When Cs6Pb5InBr18 (P21) is calculated with r2SCAN+rVV10, the bulk modulus is 21 GPa.
When CsGe6Nb24Te24 (P4/m) is calculated with r2SCAN+rVV10, the magnetic moment is 0.00 μB per atom.
We ran r2SCAN+rVV10 on GaAl3Sb2As2 (P-4m2) and found that its bulk modulus is 66 GPa.
We ran DFT-r2SCAN on Ca2Cu9Ti8Ru4O36 (Immm) and found that its shear modulus is 106 GPa and its Young's modulus is 275 GPa.
When CdGaAlSiP4 (I-4) is calculated with DFT-r2SCAN, the volume is 20.8 Å³ per atom.
When barium diselenide (Pa-3) is calculated with r2SCAN+rVV10, the magnetic moment is 0.00 μB per atom.
We ran DFT (LDA) on the (20-21) WC-type molybdenum monocarbide surface and found that its surface energy is 3.81 J/m².
We ran DFT-r2SCAN on CoOsO4 (C2/m) and found that its formation energy is -1.19 eV per atom.
We ran an independent-particle absorption spectrum (r2SCAN+rVV10, shifted to HSE06's gap) on Mg3VS4 (P-3m1) (gap: HSE06, wavelength: 589, thickness: 500) and found that its calculated height of the onset of absorption above the band gap is 0.14 eV, its refractive index at 589 nm is 2.39 and its birefringence at 589 nm is 0.033.
We ran derived from HSE06, and from the study of self-trapping (r2SCAN, with the carrier's self-interaction removed), with any spin-orbit correction on KSrPaZrO6 (P21) and found that its calculated band gap, with any spin-orbit shift, less the depth of the self-trapped electron's level is 3.23 eV.
When CsAlTe2 (C2/c) is calculated with DFT-HSE06, the magnetic moment is 0.00 μB per atom.
We ran DFT-HSE06 on NaBiNiWO6 (P21) and found that its largest atomic moment is 1.72 μB, its magnetisation is 0.00 T and its lead of parallel spins over the best other order is -3 meV per magnetic atom.
We ran DFT-PBEsol on Ni4Ga3Sn2 (I4/mmm) and found that its volume is 14.6 Å³ per atom.
When the (0 1 0) Ag11GaMoAs3Se16 surface (Pm) is calculated with r2SCAN+rVV10, the surface energy is 0.37 J/m².
We ran DFT-HSE06 on InGa3Te4 (P3m1) and found that its calculated least direct gap is 1.23 eV and its calculated band gap with spin-orbit coupling is 0.76 eV.
When gallium monosulfide (C2/m) is calculated with r2SCAN+rVV10, the density is 3.88 g/cm³, the energy above competing phases is 36 meV/atom and the cohesive energy is 3.79 eV/atom. Measurements on GaS (hexagonal, P63/mmc) find a density of 3.75 g/cm³.
When Rb2LiLaH6 (Fm-3m) is calculated with DFT-r2SCAN, the formation energy is -0.28 eV per atom.
We ran DFT-r2SCAN on the (041) surface of Cr3B2 (Cmmm) and found that its surface energy is 2.72 J/m².
We ran DFT-HSE06 on Cs8(SH)4(SeH)3F (Pm) and found that its calculated band gap is 4.23 eV.
We ran DFT-r2SCAN on Zn7Ga14Ge10N32 (Pm) and found that its bulk modulus is 182 GPa.
We ran r2SCAN+U on CsRbNaFeF6 (F-43m) and found that its largest atomic moment is 4.10 μB, its magnetisation is 0.00 T and its lead of parallel spins over the best other order is -1 meV per magnetic atom.
When orthorhombic perovskite strontium metaplumbate is calculated with DFT-HSE06, the calculated least direct gap is 1.38 eV and the calculated band gap with spin-orbit coupling is 1.36 eV. Experiment gives it a band gap of 1.76 eV (optical).
When the (201) surface of BeAl2O4 (Pnma) is calculated with DFT-r2SCAN, the surface energy is 2.03 J/m².
When LuHfTaN4 (Cmc21) is calculated with DFT-r2SCAN, the formation energy is -1.73 eV per atom.